Formula  Space group  System  Functional  Remark  Result  experiment
Ag1 Cu1 La2  Amm2, #38  -  r²SCAN  -  volume 27 Å³/atom  -
Ba1 Cu1 Ga1 Pd1  R3m, #160  biaxially strained by +3% in the (0001) plane  GGA-PBEsol  -  density of states within about 0.2 eV of the Fermi level 0.591 states/eV per atom; mean Fermi velocity 5.029 10⁵ m/s; energy relative to the unstrained cell 20.27 meV/atom; mean in-plane stress, positive in tension 4.573 GPa  -
Nb1 Pd2 Ti3  P4/mmm, #123  -  GGA-PBEsol  -  resistivity times mean free path, ρλ (in the basal plane) 6.924 10⁻¹⁶ Ω m²; resistivity times mean free path, ρλ (along c) 14.11 10⁻¹⁶ Ω m²; Poisson's ratio (Hill average) 0.387  -
Se2 Ta1  R-3m, #166  uniaxial strain ε = -1.5% along [11-20]  HSE06+D3(BJ)  -  volume 20 Å³/atom  unstrained Se2 Ta1 (P63/mmc): volume 21.58 Å³/atom (diffraction)
Ge1 In2 N4 Zn1  I-4, #82  -  GGA-PBEsol  without LO-TO splitting  top optical phonon 675 cm-1  -
Ca3 Fe2 O9 Pb1  P-3m1, #164  -  r2SCAN+rVV10  -  volume 12 Å³/atom  -
Br1 Cl1 F2 Rb1 Sc1  I4/mmm, #139  -  HSE  -  bulk modulus 41 GPa  -
Cd1 Pt3  P4/mmm, #123  -  BEEF-vdW  -  lowest optical phonon at the zone centre (negative if imaginary) 64.54 cm⁻¹  -
Al1 N1 Y3  Pm-3m, #221  -  TM  -  density of states within about 0.2 eV of the Fermi level 0.406 states/eV per atom  -
Ti6Sn2O  Fm-3m  -  PET-OMat-S (machine-learned potential)  -  volume 16 Å³/atom  -
RbNaMg2Bi2  P4mm  -  PBEsol+D3(BJ)  doubtful: the gap is so narrow that the bands may be inverted  hole mass (harmonic mean over directions) 0.404 m_e  -
Ba2SeTe  R-3m  -  HSE  -  computed smallest direct gap 2.702 eV  -
As1 Ga3 P1 Sb1  P3m1, #156  -  GGA-PBEsol  -  bulk modulus 65 GPa  -
Ag1 Cu1 In1 Y1  Imm2, #44  -  HSE12s  -  volume 20 Å³/atom  -
YCd2  P6/mmm  -  HSE  -  computed band gap 0.0 eV  -
Pb3 S1 Se2  C2/m, #12  -  vdW-DF-cx  -  computed band gap 0.3 eV  -
Ba1 Ge1 Si2 Zn4  P4/mmm, #123  -  r²SCAN  -  resistivity from phonons at 300 K (in the basal plane) 36.31 μΩ cm; resistivity from phonons at 300 K (along c) 41.07 μΩ cm; electron-phonon coupling constant λ 0.401; electrons' mean free path at 300 K 8.118 nm  -
AlSnTe3  P-31m  -  rVV10  without LO-TO splitting  top optical phonon 250 cm-1  -
Fe2 Ga3 Mn1  Cmmm, #65  -  r²SCAN  -  density 6.776 g/cm³; mean distance to the nearest neighbour 2.509 Å; lattice constant a 4.994 Å; lattice constant b 8.800 Å; lattice constant c 4.192 Å; mean distance from the Ga site to its 6 nearest neighbours 2.540 Å  -
AlB2-type ZrB2  -  -  LAK  -  computed band gap 0.0 eV  -
Ga1 Se2 Y1  Pm, #6  -  HSE  doubtful: it includes the strain energy of another functional's geometry  energy of formation -1.4 eV/atom  -
Mg3SSe2  Immm  at 2.5 GPa  LDA  -  computed smallest direct gap 1.899 eV  -
Ta3Nb3CN2  P3m1  -  r2SCAN-L  -  density of states within about 0.2 eV of the Fermi level 0.432 states/eV per atom  -
Cu1 Mn2 O6 Sn1  R3, #146  -  r²SCAN  -  volume 11 Å³/atom  -
spinel In5AgS8  -  -  HSE  -  energy of formation -0.7 eV/atom  -
R-Nb2O5  C2/m  +1% uniaxial strain along [010]  GGA-PBEsol  -  computed band gap 2.1 eV  unstrained Nb2O5 (phase not stated): band gap 3.4 eV (approximate)
Ta1 Ti2 W2  I4/mmm, #139  -  BEEF-vdW  -  volume 17 Å³/atom  -
NaScS2  R3m  -  PET-OMat-S (machine-learned potential)  -  shear modulus (Hill average) 25.13 GPa; Young's modulus (Hill average) 64.81 GPa; elastic constant C11 107.4 GPa; elastic constant C12 32.83 GPa; elastic constant C13 22.83 GPa; elastic constant C33 92.94 GPa  -
Ga4 Hf1 V2  I4/mmm, #139  -  GGA-PBEsol  -  density of states within about 0.2 eV of the Fermi level 0.356 states/eV per atom  -
LaY5Al4  P4/mmm  -  GGA-PBEsol  -  density of states within about 0.2 eV of the Fermi level 0.628 states/eV per atom; shear modulus (Hill average) 34.21 GPa; Young's modulus (Hill average) 84.49 GPa; elastic constant C11 81.28 GPa; elastic constant C12 37.95 GPa; elastic constant C13 43.66 GPa  -
In1 Li1 Sn1  F-43m, #216  -  GGA-PBEsol  -  electron-phonon coupling constant λ 0.898; electrons' mean free path at 300 K 5.744 nm  -
Sr6SnSiO2  Fm-3m  -  r²SCAN  -  energy of formation -1.6 eV/atom  -